Computed values

ordered Hf₀.₆Zr₀.₄N (C2/m, No. 12), biaxial ε∥ = +3%, (001) plane by DFT (PBE) → maximum first-shell bond length around hafnium 2.338 Å, out-of-plane strain normal to (001) -1.827 %
Zr3TiN4 (R-3m), -2% biaxial strain in the (0001) plane by PET-OMat-S (machine-learned potential) → ΔE vs. the undeformed cell 12.28 meV per atom, average in-plane normal stress (+ tensile, − compressive) -8.710 GPa
ordered CuIn₀.₅Al₀.₅O₂ (P2/m, No. 10), +0.75% uniaxial strain parallel to [010] by DFT (PBEsol) → volume 11.8 Å³ per atom
SrSi6N8 (Imm2), +1.5% shear strain between [001] and [100] by DFT (PBEsol) → hole effective mass (harmonic mean over directions) 1.485 m_0, ΔE vs. the undeformed cell 0.969 meV per atom, shear stress component 1.760 GPa
nickel monoaluminide (C2/m, No. 12), under biaxial strain of +2% in the (010) plane, other dimensions fixed by DFT (PBEsol) → average DOS within approximately ±0.2 eV of the Fermi level 0.536 states/eV per atom, ΔE vs. the undeformed cell 10.12 meV per atom, average in-plane normal stress (+ tensile, − compressive) 6.455 GPa
SnPbP₂ (R3m, No. 160) by DFT (LDA) → ΔHf 0.16 eV/atom
MoWVSi₆ (Fmm2, No. 42) by AM05 (remark: doubtful: it includes the strain energy of another functional's geometry) → ΔHf -0.58 eV/atom
Pt₃TeSe₅ (Cm, No. 8), biaxial ε∥ = -1.6%, (010) plane by optB88-vdW → average DOS within approximately ±0.2 eV of the Fermi level 0.260 states/eV per atom
TaTeF2 (P4/mmm) by SevenNet-l3i5 (machine-learned potential) → compression modulus 87 GPa
TiSiO4 (Cmmm) by rigid-ion Morse (force field) → G_Hill 128.7 GPa, aggregate Young's modulus Y (VRH) 332.8 GPa, Voigt-Reuss-Hill Poisson ratio ν_VRH 0.293, longitudinal wave speed cL in a polycrystal 10.31 km/s, polycrystalline shear wave velocity 5.580 km/s, θD from elastic constants 879.4 K
beta-dipotassium carbonate (C2/c, No. 15) by DFT (r2SCAN) → electron effective mass m* 0.59 m_0
ordered PdGe₀.₅Si₀.₅ (Pmn2₁, No. 31), biaxial ε∥ = -0.75%, (001) plane by DFT (r2SCAN) → volume 15.4 Å³ per atom
zinc metasilicate (R32, No. 155) by PBE+D3 (remark: doubtful: it includes the strain energy of another functional's geometry) → ΔHf -2.08 eV/atom [experimental value: ZnSiO3 (phase not stated): formation enthalpy -294.6 kcal/mol (298 K)]
TaNb₂TiC₄ (P2/m, No. 10), +2.4% uniaxial strain parallel to [010] by r2SCAN+rVV10 → volume 11.0 Å³ per atom
Heusler SnFeRu₂, biaxial ε∥ = -2.4%, (001) plane by DFT (LDA) → average DOS within approximately ±0.2 eV of the Fermi level 0.925 states/eV per atom, mean Fermi velocity ⟨vF⟩ 2.797 10⁵ m/s, spin polarisation near the Fermi level 27.31 %, maximum atom-resolved spin moment 2.885 μB [experimental value: unstrained SnFeRu2 (Fm-3m): ordered moment 3.16 μB (for Fe, 15 K, neutron powder diffraction)]
CdZnSn4O10 (Amm2), -2% biaxial strain in the (010) plane by DFT (PBEsol) → volume 13.4 Å³ per atom